Computed values

At the PBEsol with a finer k-mesh on r2SCAN+rVV10 geometries level, a ferroelectric Pca2_1 Hf₀.₅Zr₀.₅O₂(001) film sandwiched between Mo(110) electrodes under short-circuit conditions (8 cation planes thick, ordered alloy, bcc Mo strained to fit the film, abrupt single-domain model, polarization counted from cubic fluorite, with La in place of all the outermost cations and 1/2 O removed for each outermost cation at its top interface) (remark: not checked against measurements) shows a [E(P↑) − E(P↓)]/A of -0.44 J/m2.

At the r2SCAN meta-GGA level, O_i near the interfaces of the HfO₂/SiO₂/Si(001) stack (1.1 Å into the amorphous SiO2 from interface 1, the upper (001) face of Si against SiO2, bonded to 2 Si at charge 0, bonded to 2 Si at charge -2, Fermi level at the VBM of Si, against O2 molecules) (remark: one site in one model; the defect moves or rebonds away from this site; not converged with the cell's size; not checked against measurements) shows a formation energy, charge state 0 of -3.94 eV.

According to r2SCAN+rVV10, rutile TiO2 with 2 Sc for Ti and 2 Ta for Ti in 8 formula units (lowest arrangement found, stress-free, space group Imma) (remark: not checked against measurements) has a maximum O displacement from the ideal position of 0.09 Å.

At the HSE06 ΔSCF on r2SCAN geometries level, the V_{Si}–V_{O} complex in alpha-quartz SiO₂ (charge -2, atom: Si with 4 O at 1.54 to 1.68 Å, 3.0 Å from the defect) (remark: such values missed their lab check; the frozen core may make Si's shifts 10 to 20% too large) shows a ΔEB(Si 2p) relative to the perfect crystal of -3.15 eV.

According to r2SCAN meta-GGA, Al substituting for Ti at the (011) twin boundary in C54 TiSi2 (one solute atom per 1.13 nm², with a the shortest axis and c the longest) (remark: not checked against measurements) has a minimum segregation energy over all sites, relative to a substitutional site in bulk TiSi₂ (negative if bound) of -0.52 eV.

At the HISS level, Sn on Si's site next to interstitial Si in diamond cubic Si in Fd-3m (net spin 1 μB at charge +1 and 0 μB at charge 0, in a metastable form at charge +1) (remark: one charge is never the lowest (negative U); it has rearranged away from the named sites; the pair isn't bound at some charges; one vibration describes it poorly; such values missed their lab check) shows a Huang–Rhys factor S for relaxation in charge state +1 from the geometry of charge state 0 of 18, an effective phonon energy at charge +1, +1/0 configuration coordinate of 31 meV, a Huang–Rhys factor S for relaxation in charge state 0 from the geometry of charge state +1 of 13, an effective phonon energy at charge 0, +1/0 configuration coordinate of 21 meV and an emission bandwidth at 0 K for hole capture by a center of charge 0 of 0.09 eV.

At the HSE06 hybrid DFT level, the Fe_{Ga} defect in InGaZnO₄ (indium gallium zinc oxide) in P2/m, No. 10 (Ga and Zn ordered in rows, charge +1, spin 2, about Cs symmetry, nucleus: In with 6 O at 2.13 to 2.33 Å, 3.66 Å from the atom with the most spin, mean of 2 alike) (remark: the sign means little, as η is near 1) shows a CQ(¹¹⁵In) of 191 MHz and an EFG asymmetry parameter η of 0.91.

According to r2SCAN+rVV10, the reaction Si-N + NH3 → Si-NH2 + H-N of one molecule with one Si-N bond in non-crystalline Si₃N₄ (at one 1.65 Å bond picked for a low transition state and for a low product, with the attacked Si bonded to 4 N, and the leaving N to 3 Si at angles of 118° and 132° to the bond, at the transition state) (remark: a learned potential made the glass; the attacked bond doesn't fully break) has an imaginary wavenumber ν̃‡ with the spectator glass atoms fixed of 1416 1/cm, a Si···N separation of the attacked centre and the leaving atom of 1.76 Å, a Si–N distance (attacked atom to the molecule's N) of 1.84 Å, a N(molecule)–H(transferred) distance of 1.31 Å and a leaving N–transferred H separation of 1.26 Å.

According to r2SCAN+rVV10, palladium cluster (n = 6) on a bare alpha-phase Al₂O₃(0001) substrate (most stable configuration found, no reaction with the surface) (remark: this method missed its lab check; this method wrongly makes the bulk metal magnetic) has a ΔE per atom relative to bulk metal of 1.50 eV.

At the harmonic transition-state theory on optB88-vdW//rev-vdW-DF2 level, the reaction RuHCl(CO)3* + H* → RuCl(CO)3* + H2* on Ru(0001) (remark: the same calculation in rev-vdW-DF2 missed its lab check on barriers; a ligand is bound by another atom than usual; only an estimate, as no saddle converged) shows a log₁₀(k1/s⁻¹), forward step, per site with θ = 1 for each adsorbed reactant, T = 200 °C of 5.9, a log₁₀(k1/s⁻¹), forward step, per site with θ = 1 for each adsorbed reactant, T = 300 °C of 7.6 and a log₁₀(k1/s⁻¹), forward step, per site with θ = 1 for each adsorbed reactant, T = 400 °C of 8.8.

At the binary-encounter-Bethe (BEB) theory on Hartree-Fock orbitals with an ωB97M-V threshold level, gaseous GaMeBr (name: bromo(methyl)gallium) (remark: not checked against measurements) shows a total electron-impact ionization cross section at 50 eV of 9.99 Å², a total electron-impact ionization cross section at 70 eV of 10.2 Å², a total electron-impact ionization cross section at 100 eV of 9.71 Å², a total electron-impact ionization cross section at 200 eV of 7.53 Å², a total electron-impact ionization cross section at 500 eV of 4.47 Å² and a total electron-impact ionization cross section at 1000 eV of 2.76 Å².

According to ωB97M(2)//PBE0-D3(BJ), the gas-phase reaction Ba(OEt)2 → Ba(OH)(OEt) + C2H4 (remark: not checked against measurements) has a single-step enthalpy barrier at 298 K of 250.5 kJ mol⁻¹.

At the r2SCAN ΔSCF on r2SCAN+rVV10 geometries level, a C atom (in C2H3O2; bonded to 2 O and C) of reacted acetic acid (split into C2H3O2 (on Hf) and H (on N)) on aminated monoclinic HfO₂(001) with 3.8 × 10¹⁴ cm⁻² bridging NH₂ and 3.8 × 10¹⁴ cm⁻² bridging OH (surface coverage 0.95 nm⁻²) (remark: not checked against measurements; the surface is metastable, as it has a lower form; other products may be lower) shows an initial-state contribution to the C 1s core-level shift relative to C bonded to 2 O and C in gas-phase AcOH of -0.33 eV.

At the r2SCAN+rVV10 level, the reaction InCl3* + THF(g) → InCl3(THF)* at a top In atom (originally bonded to 5 O) on clean In₂O₃(111), bixbyite (D5_3) structure (1.78 nm² slab cell) (remark: not checked against measurements; a state may be metastable; the last uptake includes an O atom's return to its site) shows a reaction energy of ligand uptake of -0.70 eV.

Experimentally, Co (P63/mmc) has a volume of 11.08 Å³/atom (diffraction). At the rev-vdW-DF2 level, α-Co in P6₃/mmc, No. 194 shows a volume of 11 Å³ per atom.

According to ωB97M-V/C-PCM//B3LYP-D4, the reaction in which aqueous H₂O₂ retains its O–O bond while splitting the Ge–N bond of a Ge(OH)₃-NHGe(OH)₃ cluster mimicking an oxidized germanium nitride surface (plus 3 explicit H2O, etchant conc. 1 M, proceeding associatively) (remark: this method missed its lab check) has a reactant-complex free energy at 25 °C, referenced to the free reactants of 15.2 kJ mol⁻¹, a Gibbs free energy at 25 °C of adduct intermediate Int1 referenced to the infinitely separated reactants of 56.9 kJ mol⁻¹, a G(TS2) − G(separated reactants) for H transfer at 25 °C of 62.9 kJ mol⁻¹, a ΔG of the second intermediate vs. separated reactants (adduct, 25 °C) of 0.0 kJ mol⁻¹, a G_rel of the 3rd TS (Ge-N bond-breaking step, T = 25 °C, zero at isolated reactants) of 22.8 kJ mol⁻¹ and a G_rel of the product complex (25 °C, reference: infinitely separated reactants) of 8.1 kJ mol⁻¹.